Computed values

Formula & Space group & System & expt. & Functional & Remark & Result \\
\hline
MoHg3O6 & R-3 & temperature: 300 & - & Boltzmann equation in PET-MAD, on a structure that the potential relaxed and DFT didn't & - & ratio of coherences' conductivity κ_C to total lattice thermal conductivity at 300 K (Boltzmann equation, machine-learned force field) 21.25 %; relative contribution of four-phonon processes to the scattering of heat-carrying modes at 300 K, from the Boltzmann transport equation with a machine-learned potential 20.3 %; cutoff MFP giving half of the total lattice thermal conductivity at 300 K by the BTE with a machine-learned force field 3.8 nm; BTE-calculated a-axis lattice thermal conductivity κ_L at T = 300 K using a machine learning potential (MLP) 2.03 W/mK; κ_L along b at 300 K (BTE, MLIP) 2.03 W/mK; c-axis κ_lat at 300 K from Boltzmann transport with a machine-learned force field 1.63 W/mK \\
AlTc16Zr4Sc3 & P3m1 & - & - & PBEsol & - & mass density 8.85 g cm⁻³; decomposition energy ΔE_d (compound minus competing phases) 34 meV per atom; DOS at the Fermi level 1.03 per eV per atom \\
Ta2B2C & R-3m & - & - & r2SCAN & - & magnetization M 0.00 Bohr magnetons per atom \\
Mg3HgTe4 & P-43m & - & - & HSEsol & - & magnetization M 0.00 Bohr magnetons per atom \\
FePdP & P-62m & - & - & r2SCAN & - & volume 12.8 A^3/atom \\
Sn2SeS & R3m & (11-20) surface & - & r2SCAN & perhaps lowered by a distortion & E_surf 0.18 J m⁻² \\
ZnCdAsI & Pna21 & - & - & r2SCAN+rVV10 & - & volume 30.0 A^3/atom \\
VTaO4 & I41md & - & - & r2SCAN+U & - & mass density 7.36 g cm⁻³ \\
PbSi2O6 & P42/mnm & - & - & r2SCAN+rVV10 & - & shear modulus 124 GPa; modulus of elasticity 319 GPa \\
TaAgO3 & R-3c & - & - & G0W0@r2SCAN, with spin-orbit coupling where it matters, at 300 K & - & m*_DOS (electrons, G0W0) 1.80 m_0 \\
ZrYN2 & Fd-3m & - & - & r2SCAN & - & magnetization M 0.00 Bohr magnetons per atom \\
rock-salt YN & Fm-3m & - & volume 14.65 Å³/atom (diffraction) & HSE06 & - & volume 14.6 A^3/atom \\
AgCu2PSe4 & I-42m & temperature: 600, carriers: holes, doping: 19 & - & r2SCAN's bands with HSE06's correction to the gap (with spin-orbit coupling) & - & calculated band-gap energy (incl. SOC) 1.23 eV \\
MoNbO4 & P212121 & - & - & r2SCAN+U & - & volume 12.5 A^3/atom \\
Ta4C3 & R3m & - & - & r2SCAN & - & bulk elastic modulus 299 GPa \\
Mn4Fe3Co8Al & Pm-3m & - & - & r2SCAN & - & largest atomic magnetic moment 3.05 μ_B; magnetisation μ_0M 2.00 T; absolute value of the spin polarization at E_F 44 %; lowest energy among non-FM spin configurations, referenced to FM 63 meV per magnetic atom \\
AlCd2AgS4 & I-42m & - & - & r2SCAN & - & volume 23.3 A^3/atom \\
L21 InAu2La & - & - & - & r2SCAN & - & mass density 11.52 g cm⁻³; E_coh per atom 4.06 eV per atom; DOS at the Fermi level 0.443 per eV per atom \\
SnPrNaSe3 & Imm2 & - & - & r2SCAN+rVV10 & - & shear modulus 24 GPa; modulus of elasticity 62 GPa \\
B8 BeTe & - & - & - & r2SCAN+rVV10 & - & shear modulus 17 GPa; modulus of elasticity 48 GPa \\
chalcopyrite CdSiAs2 & I-42d & - & - & HSE06 with spin-orbit coupling where it matters, over all directions & - & average electron effective mass 0.09 m_0 \\
HfBr2 & P63/mmc & temperature: 300 & - & r2SCAN+rVV10 & - & κ_L,c(300 K) from DFT (r2SCAN) + phonon BTE 1.30 W/mK \\
BiNaTe2 & Fd-3m & - & - & r2SCAN+rVV10 & - & magnetization M 0.00 Bohr magnetons per atom \\
Nb2ZnTl4O8 & C2/m & - & - & r2SCAN with independent particles and HSE06's gap, at long wavelengths & - & long-wavelength birefringence in the independent-particle approximation 0.021; zero-frequency IPA refractive index n(0) 2.11 \\